formula & symmetry & system & method & remark & result & observed \\
\hline
BrPdS & C2/m & (001) in-plane biaxial strain of +1.5% & evGW@r2SCAN & - & calculated direct gap E$_g$,dir 2.377 eV & - \\
Pt5PdS12 & C2/m & +1.6% uniaxial strain along [100] & vdW-DF-C09 & - & calculated direct gap E$_g$,dir 0.675 eV & - \\
PbTi2SnO6 & Amm2 & -1.5% uniaxial strain along [100] & MVS & - & calculated direct gap E$_g$,dir 1.488 eV & - \\
CuYS2 & P-4m2 & - & HSE06 & - & calculated direct gap E$_g$,dir 2.960 eV; median optical transition energy E$_{med}$ 6.501 eV & - \\
C$_{26}$H$_{10}$N$_4$ & P$\bar{1}$ & - & HSE06+D3(BJ) & - & calculated direct gap E$_g$,dir 1.030 eV & - \\
Mg6SSeTe4 & P3m1 & +1.12% shear strain between [0001] and [11-20] & PBEsol+D3 & - & calculated direct gap E$_g$,dir 1.844 eV & - \\
C$_2$N$_2$O$_6$S$_2$ & C2/c & at 4.5 GPa & r2SCAN+D3(BJ)-ATM & - & calculated direct gap E$_g$,dir 4.107 eV & - \\
AsBrPbSr & R3m & in the PbSrPBr lattice & LDA & - & calculated direct gap E$_g$,dir 1.265 eV & - \\
dry ice (carbon dioxide) & - & at 1.5 GPa & HSE06+D3 & - & calculated direct gap E$_g$,dir 8.730 eV & - \\
C3H9ClGe & P21/m & at 4 GPa & TASK & - & calculated direct gap E$_g$,dir 7.119 eV & - \\
ordered Zr$_{0.5}$Ti$_{0.5}$S$_2$ & P2/m & (100) in-plane biaxial strain of +1.5% & HLE17 & - & calculated direct gap E$_g$,dir 0.763 eV & - \\
tantalum pentoxide & P$\bar{1}$ & in the V$_2$O$_5$ lattice & GW (G0W0@HSE06) & - & calculated direct gap E$_g$,dir 5.595 eV & unstrained Ta2O5 (Amm2): band gap = 4.0 eV (powder, diffuse reflectance) \\
MgSSeSr & R3m & - & r²SCAN & - & calculated direct gap E$_g$,dir 3.387 eV & - \\
Ge$_3$Se$_3$SnTe & Pm & - & HSE06@PBE & - & calculated direct gap E$_g$,dir 1.038 eV & - \\
CdMgSeTe & R3m & - & HSE06 & - & calculated direct gap E$_g$,dir 1.807 eV & - \\
Al$_2$Ge$_2$O$_7$ & C2/m & at 9 GPa & GW (G0W0@HSE06) & - & calculated direct gap E$_g$,dir 7.630 eV & - \\
C6H4ClNO & P21 & at 0.5 GPa & M06-HF & - & calculated direct gap E$_g$,dir 9.143 eV & - \\
Cd$_2$Mg$_2$SSe$_3$ & P3m1 & - & HSE12 & - & calculated direct gap E$_g$,dir 2.593 eV & - \\
lead dioxide & Pnma & +1% [010] uniaxial strain & HSE06 & doubtful & calculated direct gap E$_g$,dir 0.567 eV & - \\
orthorhombic bismuth selenide & - & [010]–[001] shear strain: +1.5% & PBE0-1/3 & - & calculated direct gap E$_g$,dir 2.635 eV & unstrained Bi2Se3 (tetradymite, R-3m): band gap = 0.27 eV (298 K) \\
Ba$_2$MgO$_6$Se & Fm$\bar{3}$m & (001) in-plane biaxial strain of +1.2% & HSE06 & - & calculated direct gap E$_g$,dir 2.501 eV; median optical transition energy E$_{med}$ 11.19 eV & - \\
In$_2$MgO$_6$Sn & P$\bar{3}$m1 & in the MgGa$_2$SnO$_6$ lattice & r2SCAN+D3(BJ) & - & calculated direct gap E$_g$,dir 1.323 eV & - \\
Ga6AlN2As5 & Cm & - & HSE06 & - & calculated direct gap E$_g$,dir 0.870 eV & - \\
Ag$_2$Se$_2$SnTe & Cmc2$_1$ & at 1 GPa & PBE0-1/3 & - & calculated direct gap E$_g$,dir 2.129 eV & - \\
La2Hf2O5Se2 & I4/mmm & +1.5% biaxial strain in the (001) plane & HSE03 & - & calculated direct gap E$_g$,dir 2.749 eV & - \\
CIN & Pmmn & - & rev-vdW-DF2 & - & calculated direct gap E$_g$,dir 3.807 eV & - \\
O$_{12}$PbSnSr$_8$ & R$\bar{3}$ & -1% [11$\bar{2}$0] uniaxial strain & HSE06 & - & calculated direct gap E$_g$,dir 3.939 eV; median optical transition energy E$_{med}$ 9.971 eV & - \\
Cr$_2$KO$_8$RbSr & R3m & - & HSE06 & - & calculated direct gap E$_g$,dir 4.664 eV & - \\
SrPtF6 & Fm-3m & +4.5% biaxial strain in the (001) plane, other dimensions held & GLLB-SC & - & calculated direct gap E$_g$,dir 4.454 eV & - \\
Cd$_6$S$_2$Se$_3$Te & Pm & -1.6% [001] uniaxial strain & GLLB-SC & - & calculated direct gap E$_g$,dir 1.163 eV & - \\
C$_5$H$_5$ClISb & P2$_1$/m & - & rVV10 & - & calculated direct gap E$_g$,dir 1.287 eV & - \\
C$_3$In$_3$Sc & P6$_3$/mmc & in the ScGa$_3$C$_3$ lattice & HSE12s & - & calculated direct gap E$_g$,dir 1.650 eV; direction-averaged hole mass m$_h$ (harmonic mean) 0.296 m0 & - \\